Computed values

| formula | space group | system | functional | formation energy [eV per atom] | experimental value |
|---|---|---|---|---|---|
| hafnium indium carbide MAX phase | - | - | r2SCAN+rVV10, corrected for spin-orbit coupling | -0.8 | - |
| silver aluminum ditelluride (AgAlTe2) | I-42d | - | B3LYP | -0.6 | - |
| CrB-type yttrium monosilicide | - | - | r2SCAN+D4 | -0.9 | formation enthalpy = -135 kJ/mol (298 K) |
| CdHgSBr | Cmmm | - | rev-vdW-DF2 | -0.3 | - |
| A15 V3Ge | Pm-3n | - | DFT-LDA | -0.4 | formation enthalpy = -141.2 kJ/mol (cubic, 298 K) |
| CrSc3O6 | R-3 | - | optB86b-vdW | -3.4 | - |
| ZnEuGeS4 | Fddd | - | GGA-PBE | -1.0 | - |
| hexagonal tantalum disilicide | - | on the r2SCAN structure | RPA | -0.4 | formation enthalpy = -27.9 kcal/mol (298 K) |
| Na2ZnSn2S6 | Fdd2 | - | optB88-vdW | -0.8 | - |
| C14 YOs2 | P63/mmc | - | r2SCAN meta-GGA | -0.3 | formation enthalpy = -74.4 kJ/mol (powder, direct synthesis calorimetry at 1473 K) |
| crocoite (lead(II) chromate) | - | - | rVV10 | -1.9 | formation enthalpy = -930.9 kJ/mol, or -1.608 eV/atom (298.15 K) |
| Ta2Mn3O8 | I41/a | - | DFT-LDA | -2.3 | - |
| Ag5CsTe3 | P42/mnm | - | PBE0 | -0.4 | - |
| Pb3B3O10N | Pnma | - | r2SCAN+rVV10, corrected for spin-orbit coupling | -1.7 | - |
| Cu2O(SO4) | C2/m | - | r2SCAN+D4 | -1.1 | formation enthalpy = -917 kJ/mol (powder, 298.15 K, HCl solution calorimetry) |
| c-boron monoarsenide | - | - | revPBE | 0.0 | - |